Simulation summary

When CdInSbTe in No. 160 is calculated with derived from AMSET without the carriers' screening of phonons (r2SCAN's bands fitted to HSE06's, with spin-orbit coupling), and from the phonons' Boltzmann equation (r2SCAN+rVV10), the figure of merit zT at 600 K and optimal hole doping, with κ$_l$ scaled from its 300 K value is 0.315.
When Mg$_5$Te$_4$S in No. 119 (gap: G0W0, wavelength: 589, thickness: 500) is calculated with r2SCAN with independent particles and G0W0's gap, the variation of the optical absorption onset with polarisation is 0.14 eV, the absorption coefficient at 589 nm is 0.00 per μm, the maximum theoretical power conversion efficiency (PCE) of a solar absorber layer 500 nm thick is 0.0 %, the ion-clamped dielectric constant within the independent-particle approximation (IPA) is 4.50 and the Abbe number is 20.0.
When RbSnS$_3$ in No. 2 (start: r²SCAN, carriers: electrons) is calculated with G₀W₀@r2SCAN, with spin-orbit coupling where it matters, at 300 K, the n-type DOS effective mass m$_d$* at the G₀W₀ level is 0.90 m₀.
We ran Boltzmann equation in the hybrid HSE06 on SrAlO(BO$_3$) in No. 66 and found that its ratio of coherences' conductivity κ$_C$ to total lattice thermal conductivity at 300 K (Boltzmann equation, HSE06) is 21.61 %, its max-to-min anisotropy ratio of the phonon thermal conductivity at 300 K from HSE06 BTE calculations is 2.91, its κ$_L$ along the lowest-κ$_L$ direction (HSE06, 300 K) is 1.04 W/m·K, its HSE06 mean relative line width of the phonon modes at 300 K from the Peierls-Boltzmann equation is 3.87 % and its HSE06-BTE ⟨κ$_l$⟩ at 300 K is 1.91 W/m·K.
When the strontium magnesium uranium oxide Sr2MgUO6 in P2_1/c, No. 14 is calculated with r2SCAN meta-GGA, the mass per unit volume is 6.42 g cm⁻³, the energy relative to competing phases is 9 meV atom⁻¹ and the cohesive energy is 6.09 eV atom⁻¹.
We ran r2SCAN meta-GGA on Y$_4$N$_3$ in No. 166 and found that its mass per unit volume is 5.44 g cm⁻³, its energy relative to competing phases is 20 meV atom⁻¹, its cohesive energy is 6.07 eV atom⁻¹ and its electronic density of states at the Fermi level N(E$_F$) is 0.22 per eV per atom.
We ran r2SCAN meta-GGA on Sr3Sn2O7 in Cmcm and found that its volume is 14.2 Å³/atom. Measurements on Sr3Sn2O7 (Cmcm) find a volume of 14.12 Å³/atom (diffraction).
We ran r2SCAN meta-GGA on MgMnO3 in R-3 and found that its G-modulus is 102 GPa and its E is 258 GPa.
When KSbP$_2$S$_6$ in No. 4 is calculated with a photodiode's simulation (drift-diffusion, with HSE06's gap and carriers and r2SCAN+rVV10's spectrum), the bandwidth-efficiency product (BEP) is 0.00 GHz.
We ran r2SCAN+U on Sr$_3$ScCrO$_6$ in No. 167 and found that its site magnetic moment (max.) is 2.39 μ_B, its saturation magnetization is 0.00 T and its energy change from FM to the most stable non-FM ordering is -7 meV per magnetic atom.
When the (0001) face of Ba$_2$PtZn in No. 160 is calculated with r2SCAN+rVV10, the γ$_{surf}$ is 0.29 J/m^2.
When the (0 1 0) face of α-CdSO4 is calculated with r2SCAN meta-GGA, the γ$_{surf}$ is 0.44 J/m^2.
When CaCoP$_2$O$_7$ in No. 2 is calculated with r2SCAN+U, the formation enthalpy is -2.57 eV atom⁻¹.
We ran r2SCAN meta-GGA on the (10-14) face of Y$_2$Ti$_2$Co$_{15}$ in No. 166 and found that its γ$_{surf}$ is 2.25 J/m^2.
We ran r2SCAN+rVV10 with independent particles and HSE06's gap on calcite-type InBO$_3$ in No. 167 and found that its Abbe number is 56.8, its variation of the optical absorption onset with polarisation is 0.70 eV, its ion-clamped dielectric constant within the independent-particle approximation (IPA) is 3.22, its maximum theoretical power conversion efficiency (PCE) of a solar absorber layer 500 nm thick is 0.0 % and its absorption coefficient at 589 nm is 0.00 per μm.
We ran linear response in r2SCAN on Sc$_2$TiN$_3$ in No. 12 (spin-orbit: if heavy) and found that its electron-phonon coupling constant λ is 0.36.
We ran r2SCAN+rVV10 on AgCdInPo$_3$ in No. 8 and found that its formation enthalpy is -0.18 eV atom⁻¹.
When Na$_3$MgHP$_2$O$_8$ in No. 2 is calculated with r2SCAN+rVV10, the incompressibility is 83 GPa.
We ran r2SCAN meta-GGA on Sr6YAl(BO3)6 in R-3 and found that its formation enthalpy is -3.15 eV atom⁻¹.
We ran r2SCAN meta-GGA on La5GaSn2 in I4/mcm and found that its mass per unit volume is 6.38 g cm⁻³, its energy relative to competing phases is 5 meV atom⁻¹, its cohesive energy is 4.37 eV atom⁻¹ and its electronic density of states at the Fermi level N(E$_F$) is 0.79 per eV per atom.
When LiMoN$_2$ in No. 160 is calculated with r2SCAN meta-GGA, the volume is 9.6 Å³/atom.
We ran TASK on Cu2SiSe3 in Cc and found that its calculated TASK lowest direct band gap minus fundamental band gap is 0.00 eV.
We ran AMSET (on r2SCAN's bands) on Ba$_3$Sc$_2$O$_5$Br$_2$ in No. 139 and found that its electron drift mobility in the photodiode is 27.6 cm²/(V s) and its hole drift mobility in the photodiode is 1.8 cm²/(V s).
When the (10-10) face of Sc$_2$InC MAX phase is calculated with r2SCAN+rVV10, the γ$_{surf}$ is 1.38 J/m^2.
We ran an optimally tuned hybrid with spin-orbit coupling on Ag$_2$HgGeSeS$_3$ in No. 7 and found that its calculated energy band gap is 1.57 eV.
When the (101) face of La$_4$Zn$_3$Bi$_8$ in No. 121 is calculated with r2SCAN meta-GGA, the work function is 3.74 eV.
We ran r2SCAN's bands fitted to HSE06's (with spin-orbit coupling) on zircon-type YAsO$_4$ in No. 141 and found that its energy gap E$_g$ of the band structure used, at the HSE06+SOC level is 6.09 eV.
We ran r2SCAN+rVV10 on NaZn$_2$AlS$_4$ in No. 31 (temperature: 300) and found that its lattice thermal conductivity along the most conductive direction at 300 K (BTE, r2SCAN) is 5.17 W/m·K, its isotropic average of the lattice thermal conductivity tensor at 300 K without isotopic disorder (phonon Boltzmann equation, r2SCAN meta-GGA) is 4.44 W/m·K, its r2SCAN BTE 4ph share of heat-carrying phonon scattering at T = 300 K is 12.3 %, its Λ$_{50}$ at 300 K (phonon BTE, r2SCAN) is 86.2 nm, its lattice thermal conductivity along the a axis at 300 K from the Boltzmann transport equation with r2SCAN is 5.17 W/m·K and its lattice thermal cond. κ$_{latt}$ ∥ b (T = 300 K, r2SCAN, Boltzmann eq.) is 3.62 W/m·K.
When MnIr8 in I4/mmm is calculated with r2SCAN, from the Fermi surface, the average Drude plasma frequency is 5.62 eV.
We ran G₀W₀@r2SCAN on Pd$_4$Au in No. 87 (start: r²SCAN) and found that its G0W0 quasiparticle lifetime of electrons 2 eV above the Fermi level is 6.9 fs, its hot-electron inelastic mean free path at 2 eV calculated with G0W0 is 9.0 nm, its inelastic lifetime τ of 2 eV holes in the G0W0 approximation is 1.6 fs, its G0W0 hole inelastic mean free path at 2 eV is 0.5 nm and its hot-electron inelastic mean free path at 5 eV calculated with G0W0 is 2.97 nm.
We ran r2SCAN+rVV10 on Ru$_5$Rh$_4$ in No. 139 and found that its incompressibility is 321 GPa.
We ran r2SCAN meta-GGA on the (10-10) face of Y$_2$MgZn$_3$ in No. 164 and found that its γ$_{surf}$ is 1.24 J/m^2.